When Sr2PtO2S2 in No. 44 is calculated with DFT (PBE) (remark: doubtful), the DOS near E_F (about ±0.2 eV) is 0.124 states/eV per atom.

When SrHg2Si2 in No. 44 (+2.4% equibiaxial strain in (001), other strain components zero) is calculated with DFT (PBE), the DOS near E_F (about ±0.2 eV) is 0.340 states/eV per atom, the elastic strain energy is 8.423 meV/atom and the mean in-plane stress σ_∥ (positive = tensile) is 2.221 GPa.

When Cr3Mn3Zn2C2 in No. 115 is calculated with DFT (PBE), the DOS near E_F (about ±0.2 eV) is 0.851 states/eV per atom, the spin polarization around the Fermi energy is 20.53 % and the maximum atom-resolved spin moment is 2.083 μ_B.

When TiNbSiGe in No. 47 (+3% uniaxial deformation along [001]) is calculated with DFT (PBEsol), the DOS near E_F (about ±0.2 eV) is 0.581 states/eV per atom, the elastic strain energy is 6.005 meV/atom and the uniaxial normal stress (compression negative) is 4.070 GPa.

We ran DFT-LDA on ordered Sn0.125Si0.375Ge0.5 in No. 156 and found that its DOS near E_F (about ±0.2 eV) is 0.106 states/eV per atom.

When TaRe in No. 65 (-0.5% uniaxial deformation along [010]) is calculated with DFT (r2SCAN), the DOS near E_F (about ±0.2 eV) is 0.451 states/eV per atom and the average Fermi velocity is 7.556 10⁵ m/s.

When a nanosheet of TaMoSeTe3 (+1% in-plane uniaxial strain perpendicular to the shortest lattice vector) is calculated with LDA+SOC, the DOS near E_F (about ±0.2 eV) is 0.723 states/eV per atom.

When HfZr2Nb2N5 in R3m (-1.6% biaxial strain in the (0001) plane) is calculated with revTPSS, the DOS near E_F (about ±0.2 eV) is 0.335 states/eV per atom.

When L10 NiFe in P4/mmm (+1.5% uniaxial strain along [001]) is calculated with DFT (r2SCAN), the DOS near E_F (about ±0.2 eV) is 0.613 states/eV per atom, the average Fermi velocity is 5.042 10⁵ m/s, the spin polarization around the Fermi energy is -51.79 % and the maximum atom-resolved spin moment is 2.936 μ_B. In the lab, unstrained NiFe (alloy, Fm-3m) shows an ordered moment of 2.6 μB (for Fe, neutron diffuse scattering).

When δ′-Ti2N in I41/amd (+2% biaxial strain in the (100) plane, other dimensions held) is calculated with DFT (PBE), the DOS near E_F (about ±0.2 eV) is 0.411 states/eV per atom.

We ran DFT (PBEsol) on Nb2CSi in No. 59 and found that its DOS near E_F (about ±0.2 eV) is 0.554 states/eV per atom.

We ran DFT (r2SCAN) on Cd3Al5 in No. 10 and found that its DOS near E_F (about ±0.2 eV) is 0.339 states/eV per atom.